How well do first-principles methods describe C22H12N2O2S (P-1)?

Volume: calculated: r²SCAN+rVV10 9.75 Å³/atom; rVV10 9.917 Å³/atom | expt.: 10.21 Å³/atom (173 K, diffraction)